Calculations on ordered PtS0.5SeTe0.5 (P3m1) with LDA (VWN) yield a density of electronic states g(E) within roughly 0.2 eV on either side of the Fermi level of 0.304 states/eV per atom.

Calculations on WMo2Pt (Ama2) with OFR2 yield a density of electronic states g(E) within roughly 0.2 eV on either side of the Fermi level of 0.936 states/eV per atom.

With PBEsol, we obtain for Au1 Si1 Ti1 Zn1 (Pmmm) a density of electronic states g(E) within roughly 0.2 eV on either side of the Fermi level of 0.394 states/eV per atom, a mean Fermi velocity ⟨v_F⟩ of 5.119 10⁵ m/s, an arithmetic mean of the Voigt and Reuss shear moduli of 60.29 GPa, a Young's modulus (Voigt–Reuss–Hill average) of 158.8 GPa, a Voigt-Reuss-Hill Poisson ratio ν_VRH of 0.317 and a polycrystalline longitudinal elastic wave velocity v_l of 4.884 km s⁻¹.

Calculations on Au1 Ga2 La1 Zn1 (I-4m2) (on the lattice of LaCuZnGa2) with HSEsol yield a density of electronic states g(E) within roughly 0.2 eV on either side of the Fermi level of 0.285 states/eV per atom.

With r2SCAN, we obtain for YHfAl6 (P-6m2) a density of electronic states g(E) within roughly 0.2 eV on either side of the Fermi level of 0.259 states/eV per atom.

Calculations on CaF2-type PtAl2 (-2.4% uniaxial strain along [001]) with PBEsol yield a density of electronic states g(E) within roughly 0.2 eV on either side of the Fermi level of 0.393 states/eV per atom, a mean Fermi velocity ⟨v_F⟩ of 9.874 10⁵ m/s, an E_strain of 3.006 meV atom⁻¹ and a uniaxial stress (+ tensile, − compressive) of -2.438 GPa.

Calculations on Hf1 Se3 Sn1 Te1 (P3m1) with LDA yield a density of electronic states g(E) within roughly 0.2 eV on either side of the Fermi level of 0.144 states/eV per atom.

Calculations on Al1 Nb2 (P63/mmc) with TPSS yield a density of electronic states g(E) within roughly 0.2 eV on either side of the Fermi level of 0.737 states/eV per atom.

Calculations on Hf2 N2 Ta1 (R-3m) with r2SCAN yield a density of electronic states g(E) within roughly 0.2 eV on either side of the Fermi level of 0.331 states/eV per atom, an intraband plasma frequency ω_p (isotropic average) of 5.199 eV, a free-carrier plasma energy in the ab plane of 4.277 eV, an unscreened plasma frequency along c of 6.671 eV, an orientationally averaged ρλ figure of merit of 11.73 10⁻¹⁶ Ω m² and a ρλ perpendicular to the c-axis of 16.10 10⁻¹⁶ Ω m².

Calculations on Ni2 Sn1 V1 (Fm-3m) (on the lattice of NbNi2Sn) with PBEsol+SOC yield a density of electronic states g(E) within roughly 0.2 eV on either side of the Fermi level of 1.411 states/eV per atom, a largest atomic spin magnetic moment of 0.997 Bohr magnetons and a maximum magnitude of the site-projected orbital moment of 0.006 Bohr magnetons.

Calculations on body-centered cubic Mo (-3% uniaxial strain along [001]) with LAK yield a density of electronic states g(E) within roughly 0.2 eV on either side of the Fermi level of 0.553 states/eV per atom, a mean Fermi velocity ⟨v_F⟩ of 8.188 10⁵ m/s, an intraband plasma frequency ω_p (isotropic average) of 8.238 eV, a free-carrier plasma energy in the ab plane of 8.175 eV, an unscreened plasma frequency along c of 8.363 eV and an orientationally averaged ρλ figure of merit of 6.698 10⁻¹⁶ Ω m². When Mo (Im-3m) is measured, the product of resistivity and mean free path is 7.7 10⁻¹⁶ Ω m² (film, 295 K, by Fuchs' model, Fuchs-Sondheimer fit of resistivity against thickness). When unstrained Mo (Im-3m) is measured, the plasma energy is 7.2 eV (295 K, Drude fit), the plasma energy is 7.46 eV (Drude fit by eye to infrared optical constants) and the plasma energy is 5.78 eV (from infrared Drude fit, optical).

With LDA, we obtain for Co2 Mg1 Mn1 (P4/mmm) (-2.25% biaxial strain in the (001) plane, other dimensions held) a density of electronic states g(E) within roughly 0.2 eV on either side of the Fermi level of 0.847 states/eV per atom, a mean Fermi velocity ⟨v_F⟩ of 1.901 10⁵ m/s, a spin polarization near E_F of 61.98 % and a largest atomic spin magnetic moment of 1.843 Bohr magnetons.